DFT results

Formula & Symmetry & System & Method & Remark & Result & observed \\
\hline
monoclinic yttrium scandium aluminum nitride YScAl$_{2}$N$_{4}$ & C2/m & -1.2% biaxial strain in the (010) plane & PBEsol & - & strain energy per atom 4.100 meV atom⁻¹; mean biaxial stress (tension positive) -5.299 GPa & - \\
rhombohedral Zn$_{2}$SSe & R3m & - & PET-OMat-S+D3(BJ) (machine-learned potential) & - & total-energy difference E − E_P3m1 -3.07 meV atom⁻¹ & - \\
hexagonal tungsten nitride WN & P6$_{3}$/mmc & - & HISS & - & electronic density of states near the Fermi level (within about 0.2 eV) 0.305 states/eV per atom; Fermi-surface average of v$_{F}$ 10.26 10⁵ m/s & - \\
tetragonal titanium indium oxide Ti$_{6}$In$_{2}$O & P4/mmm & - & MS-B86bl & - & mean atomic volume 16.3 Å³/atom & - \\
cubic magnesium zinc selenide Mg$_{3}$ZnSe$_{4}$ & P$\bar{4}$3m & - & AM05 & - & CBM effective mass 0.17 mₑ & - \\
Heusler MnCo$_{2}$Ge & - & at 5 GPa & PBEsol & - & mean atomic volume 11.1 Å³/atom & - \\
trigonal Zr$_{3}$S$_{4}$Se$_{2}$ & P3m1 & - & rVV10 & - & mean atomic volume 24.1 Å³/atom & - \\
La3AsS2 & Immm & - & PBEsol & without LO-TO splitting & ω$_{max}$(Γ) 246 cm-1 & - \\
monoclinic ZrPt$_{2}$S$_{5}$Se & Cm & - & r2SCAN+rVV10 & - & hole conductivity effective mass (directional harmonic mean) 0.364 mₑ & - \\
hexagonal Hf$_{4}$SiC$_{2}$P & P$\bar{6}$m2 & - & PET-OMAD-S (machine-learned potential) & - & formation energy -1.03 eV atom⁻¹ & - \\
monoclinic Au-Sn compound Au$_{5}$Sn & C2 & - & PBEsol & - & average Au-site bond length (12 nearest neighbors) 2.935 Å & - \\
rhombohedral Pt-Au compound PtAu & R$\bar{3}$m & - & r2SCAN & - & ρ$_{ab}$ (phonon-limited, 300 K) 4.622 μΩ cm; ρ$_{ph}$(300 K) along c 3.238 μΩ cm; electron-phonon coupling strength λ 0.218; electron mean free path at room temperature 26.79 nm & Au0.5Pt0.5 (alloy): resistivity 43.5 μΩ cm (quenched single-phase solid solution, approximate maximum near 50% Au) \\
tetragonal LaCu$_{2}$AsP & I4mm & on the lattice of LaRu2AsP & PBEsol & - & (ρλ)_c 9.982 10⁻¹⁶ Ω m² & - \\
tetragonal lithium potassium molybdenum oxide LiKMoO$_{4}$ & I$\bar{4}$ & - & PBEsol & without LO-TO splitting & ω$_{max}$(Γ) 907 cm-1 & - \\
rhombohedral rubidium chromium sulfide RbCrS$_{2}$ & R3m & +2% biaxial strain in the (10-10) plane, other dimensions held & r2SCAN & - & maximum local spin moment 3.009 Bohr magnetons; strain energy per atom 7.425 meV atom⁻¹; mean biaxial stress (tension positive) 2.623 GPa & - \\
LuAs2P & Pm & - & TASK & - & electronic density of states near the Fermi level (within about 0.2 eV) 0.026 states/eV per atom & - \\
orthorhombic molybdenum lead antimonide Mo$_{2}$Pb$_{3}$Sb & Fmm2 & - & PET-OMat-S (machine-learned potential) & without LO-TO splitting & ω$_{max}$(Γ) 179 cm-1 & - \\
NaSc2BiO6 & R3 & at 16 GPa & r2SCAN & - & calculated E$_{g}$ (direct) 2.715 eV & - \\
orthorhombic Ti-Co-Ni-Zn compound TiCoNiZn & F222 & - & WC & doubtful: the average over energy may be far from the value at the Fermi level itself, and can even change the other way & electronic density of states near the Fermi level (within about 0.4 eV) 0.607 states/eV per atom & - \\
orthorhombic magnesium mercury oxide MgHg$_{3}$O$_{4}$ & Pmmm & - & PBEsol & - & electronic density of states near the Fermi level (within about 0.2 eV) 0.197 states/eV per atom & - \\
cubic Al$_{3}$BN$_{4}$ & P$\bar{4}$3m & +1% biaxial strain in the (110) plane & DD-RSH-CAM & - & calculated E$_{g}$ (direct) 5.419 eV & - \\
1T-PdSe2 & P-3m1 & - & rev-vdW-DF2 & without LO-TO splitting & ω$_{max}$(Γ) 218 cm-1 & PdSe2 (orthorhombic puckered pentagonal layered, Pbca): highest zone-centre phonon 271.5 cm⁻¹ (300 K, Raman) \\
tetragonal Pt-Au-Li compound Pt$_{2}$AuLi$_{3}$ & P4/mmm & at 3 GPa & vdW-DF-C09 & - & electronic density of states near the Fermi level (within about 0.2 eV) 0.302 states/eV per atom & - \\
rhombohedral B$_{2}$Al$_{3}$P$_{2}$As$_{3}$ & R3m & - & PET-MAD-S 1.6 (machine-learned potential) & without LO-TO splitting & ω$_{max}$(Γ) 728 cm-1 & - \\